{"formula": "titanium(IV) sulfide", "sg": "P63mc", "case": "(0001) plane strained biaxially by +2.4%, remaining dimensions unchanged", "xc": "LDA", "remark": "without LO-TO splitting", "maximum zone-center phonon frequency (no LO-TO splitting) [cm⁻¹]": 381}
{"formula": "Ca3Ga2O6", "sg": "I4/mmm", "xc": "LDA", "heat of formation [eV per atom]": -2.7}
{"formula": "ScSbNi2O6", "sg": "R3", "xc": "PBEsol+DMFT", "remark": "not the ground state", "maximum PM-phase persistent d-shell moment [Bohr magnetons]": 1.885, "largest equal-time local magnetic moment of any d shell [Bohr magnetons]": 1.920}
{"formula": "ZrTiZnN", "sg": "P2/m", "xc": "PBEsol", "V/N [Å^3/atom]": 14}
{"formula": "LiSc2NbO6", "sg": "R3", "xc": "LDA", "remark": "doubtful: it includes the strain energy of another functional's geometry", "heat of formation [eV per atom]": -3.4}
{"formula": "MgZnSi2P4", "sg": "I-4", "xc": "N12", "V/N [Å^3/atom]": 19}
{"formula": "Sr2BiI", "sg": "R-3m", "xc": "HSE06", "a-axis lattice constant [angstrom]": 4.922, "length of lattice vector c [angstrom]": 23.74, "volumetric mass density [g/cm^3]": 5.113, "average nearest-neighbor distance [angstrom]": 3.386, "mean interatomic distance between iodine and its 6 nearest neighbouring atoms [angstrom]": 3.641}
{"formula": "Ba2SrTi3O9", "sg": "P3m1", "xc": "rigid-ion Morse (force field)", "remark": "doubtful", "Voigt–Reuss–Hill shear modulus [GPa]": 89.52, "Hill Young's modulus E_H [GPa]": 227.3, "elastic constant C11 [GPa]": 311.1, "elastic constant C12 [GPa]": 104.0, "elastic constant C13 [GPa]": 78.62, "elastic constant C33 [GPa]": 334.9}
{"formula": "LiTlZrF6", "sg": "P312", "case": "+3% biaxial strain in the (0001) plane", "xc": "PBEsol", "remark": "without LO-TO splitting", "maximum zone-center phonon frequency (no LO-TO splitting) [cm⁻¹]": 560}
{"formula": "clausthalite (lead(II) selenide)", "case": "uniaxially strained by -3.6% along [111]", "experiment": "unstrained PbSe (Fm-3m): band gap 0.26 eV (295 K, optical absorption edge)", "xc": "PBEsol", "calculated VBM–CBM gap [eV]": 0.0}
{"formula": "Zr2TiAu", "sg": "P4/mmm", "case": "-1.6% isotropic strain within the (100) plane", "xc": "EAM (force field)", "min. optical phonon freq. at Γ (imag. as negative) [cm⁻¹]": 71.11}
{"formula": "ordered In0.75Al0.25Sb0.5As0.5", "sg": "R3m", "case": "+1.2% isotropic strain within the (0001) plane", "xc": "HSE06", "density of states N(E) averaged over approximately E_F ± 0.2 eV [states/eV per atom]": 0.023, "elastic strain energy [meV/atom]": 2.871, "mean in-plane stress (negative in compression) [GPa]": 1.250}
{"formula": "Co2MnAl", "sg": "P4/mmm", "experiment": "Co2MnAl (B2/L2_1): saturation moment per atom 1 μB", "xc": "GAM", "magnetization M [μ_B/atom]": 1.3}
{"formula": "AuCuIn2Te4", "sg": "I-42m", "xc": "rev-vdW-DF2", "min. optical phonon freq. at Γ (imag. as negative) [cm⁻¹]": -39.67}
{"formula": "ordered Si0.5Sn0.5", "sg": "P3m1", "xc": "PBEsol", "V/N [Å^3/atom]": 27}
{"formula": "ordered In0.5Al0.5P0.75As0.25", "sg": "R3m", "case": "uniaxially strained by +2% along [0001]", "xc": "HSE06", "calculated minimum direct energy gap [eV]": 1.558}
{"formula": "Al2Ga2N3As", "sg": "Cm", "xc": "r²SCAN+SOC", "density of states N(E) averaged over approximately E_F ± 0.4 eV [states/eV per atom]": 0.036, "excess enthalpy over a mechanical mixture of Cm Ga4N3As and Cm Al4N3As [meV/atom]": -29.50}
{"formula": "MgCuO2", "sg": "Cmme", "case": "uniaxially strained by -3% along [010]", "xc": "r²SCAN+D3(BJ)", "V/N [Å^3/atom]": 9}
{"formula": "scandium dioxide", "sg": "P-1", "case": "uniaxially strained by +3% along [001]", "xc": "r2SCAN", "remark": "without LO-TO splitting", "maximum zone-center phonon frequency (no LO-TO splitting) [cm⁻¹]": 1072}
{"formula": "ordered BeS0.5Se0.5", "sg": "P-4m2", "case": "uniaxially strained by -0.8% along [110]", "xc": "HSE06", "calculated minimum direct energy gap [eV]": 3.637}
{"formula": "Ga2Te5", "sg": "I4/m", "case": "-2.4% biaxial strain in the (001) plane", "xc": "r2SCAN", "remark": "without LO-TO splitting", "maximum zone-center phonon frequency (no LO-TO splitting) [cm⁻¹]": 238}
{"formula": "ScGaAlN3", "sg": "P3m1", "xc": "PBEsol", "elastic Debye temperature θ_D [K]": 807.2}
{"formula": "CdSnSiO5", "sg": "C2/c", "case": "at 8 GPa", "xc": "MACE-MPA-0 (machine-learned potential)", "min. optical phonon freq. at Γ (imag. as negative) [cm⁻¹]": 18.31}
{"formula": "GaAsSiTe", "sg": "P3m1", "case": "fixed GaAsSiSe cell", "xc": "GW (G₀W₀@HSE06)", "calculated minimum direct energy gap [eV]": 1.901}